Computed values

formula, symmetry, case, functional, remark, result, experiment
C6H10F6N2Si, "P2/c, monoclinic", under 4 GPa pressure, PET-MAD-S 1.6+D3(BJ) (machine-learned potential), -, average volume per atom 8.0 Å3/atom, "C6H10F6N2Si (P2/c) at ambient pressure: volume = 9.40 Å³/atom (100 K, diffraction)"
B2 PdAl, Pm-3m, -0.8% biaxial strain in the (001) plane, DFT-PBEsol, "doubtful: the k-mesh, or the interpolation on it, may be too coarse", average volume per atom 14.1 Å3/atom, -
Ga1 In1 S1 Se2, "P3m1, trigonal", -, MN15-L, -, computed band gap 0.00 eV, -
GaAl5P5As, P3m1, -2.4% biaxial strain in the (0001) plane, GFN1-xTB (tight binding), -, energy relative to the unstrained structure 12.55 meV per atom; ⟨σ∥⟩ (tension positive) -4.032 GPa, -
cubic perovskite KMnCl3, -, under biaxial strain of -3% in the (111) plane, DFT-PBEsol, -, magnetic moment 0.00 Bohr magnetons per atom, -
TiSi, Cmmm, +1.5% uniaxial strain along [001], MACE-MPA-0 (machine-learned potential), -, energy relative to the unstrained structure 1.117 meV per atom; axial stress under uniaxial loading (tensile positive) 1.602 GPa, -
ordered Hg0.5Zn0.5Se, "R3m, rhombohedral", -, DFT-HSE06, -, unit-cell parameter a 4.194 Å; cell parameter along the c axis 20.67 Å; ρ_calc 6.707 g cm⁻³; average nearest-neighbor distance 2.522 Å, -
ZnPbSn4N2, P-6m2, -, rVV10, -, E_f 0.28 eV per atom, -